{"compound": "TaMo3S8", "space_group": "#187", "method": "GFN1-xTB (tight binding)", "remark": "doubtful: it relaxed to a cell whose proportions differ from the given one's by over 8%", "near-Fermi-level density of states (DOS, window half-width ≈ 0.4 eV) [states/eV per atom]": 0.222}
{"compound": "1T-NbS2", "system": "+1% biaxial strain in the (0001) plane", "method": "DFT (LDA)", "near-Fermi-level density of states (DOS, window half-width ≈ 0.4 eV) [states/eV per atom]": 0.519}
{"compound": "alpha-Zr", "space_group": "P63/mmc", "system": "(11-20) surface, 8.0 Å film", "method": "DFT (LDA)", "near-Fermi-level density of states (DOS, window half-width ≈ 0.4 eV) [states/eV per atom]": 1.484}
{"compound": "SnGe5", "space_group": "#156", "system": "Ga incorporated on the Sn sublattice, 1 in every 4 substituted", "method": "LAK", "near-Fermi-level density of states (DOS, window half-width ≈ 0.4 eV) [states/eV per atom]": 0.108}
{"compound": "Pt3SSe5", "space_group": "#146", "system": "Bi incorporated on the Se sublattice (site 2 of 3), dopant: Bi, 20%", "method": "PBE+D3(BJ)", "near-Fermi-level density of states (DOS, window half-width ≈ 0.4 eV) [states/eV per atom]": 0.294}
{"compound": "Ti2VPt", "space_group": "#225", "system": "Zn incorporated on the Pt sublattice, 1 in every 8 substituted", "method": "DFT-PBEsol", "near-Fermi-level density of states (DOS, window half-width ≈ 0.4 eV) [states/eV per atom]": 1.000, "spin polarization P close to the Fermi level [%]": -36.72, "cell spin magnetic moment [μ_B]": 8.277, "maximum local spin moment [μ_B]": 1.177}
{"compound": "Fe2AlB2", "space_group": "#65", "experiment": "ordered moment 1.22 μB (for Fe, 5 K, SQUID saturation magnetization per Fe atom)", "method": "DFT-PBE", "near-Fermi-level density of states (DOS, window half-width ≈ 0.4 eV) [states/eV per atom]": 0.469, "spin polarization P close to the Fermi level [%]": -5.27, "maximum local spin moment [μ_B]": 1.228}
{"compound": "B2 CuZn", "method": "DFT-PBEsol", "near-Fermi-level density of states (DOS, window half-width ≈ 0.4 eV) [states/eV per atom]": 0.256}
{"compound": "PdCu4Al4Sn", "space_group": "Cm", "system": "neutral Sn interstitial, 30-atom cell", "method": "DFT-PBEsol", "near-Fermi-level density of states (DOS, window half-width ≈ 0.4 eV) [states/eV per atom]": 0.274}
{"compound": "Sr3Ca4La", "space_group": "Im-3m", "method": "DFT-PBEsol", "near-Fermi-level density of states (DOS, window half-width ≈ 0.4 eV) [states/eV per atom]": 1.457, "shear modulus (VRH average) [GPa]": 9.55, "Hill Young's modulus E_H [GPa]": 24.19, "ω_max(Γ) of the simulation cell [cm-1]": 148.7, "E_mix (ref. SrCa and CaLa, both Pm-3m) [meV atom⁻¹]": 22.86}
{"compound": "Cs2TiPS", "space_group": "P2/m", "system": "Ge substituting for P, 1 in 5", "method": "DFT-PBEsol", "near-Fermi-level density of states (DOS, window half-width ≈ 0.4 eV) [states/eV per atom]": 0.655, "spin polarization P close to the Fermi level [%]": 46.52, "cell spin magnetic moment [μ_B]": 5.955, "maximum local spin moment [μ_B]": 0.901}
{"compound": "Co3Pt2Cu3", "space_group": "#115", "method": "optB88-vdW", "near-Fermi-level density of states (DOS, window half-width ≈ 0.4 eV) [states/eV per atom]": 1.018, "spin polarization P close to the Fermi level [%]": -60.40, "maximum local spin moment [μ_B]": 1.697}
{"compound": "B2 RuAl", "space_group": "#221", "system": "neutral vacant Ru site, 32 atoms per supercell", "method": "r2SCAN+SOC", "near-Fermi-level density of states (DOS, window half-width ≈ 0.4 eV) [states/eV per atom]": 0.660}
{"compound": "ZrTi5N6", "space_group": "#12", "method": "r2SCAN+rVV10", "near-Fermi-level density of states (DOS, window half-width ≈ 0.4 eV) [states/eV per atom]": 0.419}
{"compound": "TaMoSe2Te2", "space_group": "#156", "system": "neutral vacant Se site (next to 3 Mo), 24 atoms per supercell", "method": "SCAN", "near-Fermi-level density of states (DOS, window half-width ≈ 0.4 eV) [states/eV per atom]": 0.478}
{"compound": "TiAl2", "space_group": "I41/amd", "system": "neutral C interstitial, 24-atom cell", "method": "DFT-PBE", "near-Fermi-level density of states (DOS, window half-width ≈ 0.4 eV) [states/eV per atom]": 0.463}
{"compound": "Sc2BC2", "space_group": "#139", "system": "Ti incorporated on the Sc sublattice, 1 in every 10 substituted", "method": "AM05", "near-Fermi-level density of states (DOS, window half-width ≈ 0.4 eV) [states/eV per atom]": 0.352}
{"compound": "rock-salt NiO", "system": "neutral Li interstitial, 32 atoms per supercell", "method": "DFT-PBEsol", "remark": "doubtful: the cells may be in different spin or electronic states, so their differences needn't come from the stated change", "near-Fermi-level density of states (DOS, window half-width ≈ 0.4 eV) [states/eV per atom]": 0.477, "spin polarization P close to the Fermi level [%]": -14.84, "cell spin magnetic moment [μ_B]": 13.93, "maximum local spin moment [μ_B]": 1.311}
{"compound": "Zr4Al3", "space_group": "#65", "system": "neutral vacant Zr site (8-fold site), 28 atoms per supercell", "method": "DFT-PBE", "near-Fermi-level density of states (DOS, window half-width ≈ 0.4 eV) [states/eV per atom]": 0.706}
{"compound": "SnGe7", "space_group": "Pmm2", "method": "GFN1-xTB (tight binding)", "near-Fermi-level density of states (DOS, window half-width ≈ 0.4 eV) [states/eV per atom]": 0.062}
{"compound": "TiWAl6", "space_group": "P4/mmm", "system": "neutral Ti-on-W antisite, 32-atom cell", "method": "DFT-PBE", "near-Fermi-level density of states (DOS, window half-width ≈ 0.4 eV) [states/eV per atom]": 0.333}
{"compound": "AgCu2Sn", "space_group": "#187", "system": "Ge incorporated on the Sn sublattice, 1 in every 8 substituted", "method": "DFT-PBEsol", "near-Fermi-level density of states (DOS, window half-width ≈ 0.4 eV) [states/eV per atom]": 0.414}
{"compound": "CoNi3Si4", "space_group": "#31", "system": "Ag incorporated on the Ni sublattice (next to 4 Ni and 6 Si), dopant: Ag, 8.33%", "method": "DFT-PBEsol", "near-Fermi-level density of states (DOS, window half-width ≈ 0.4 eV) [states/eV per atom]": 0.295}
{"compound": "C15 CaRh2", "method": "MS2", "near-Fermi-level density of states (DOS, window half-width ≈ 0.4 eV) [states/eV per atom]": 0.855}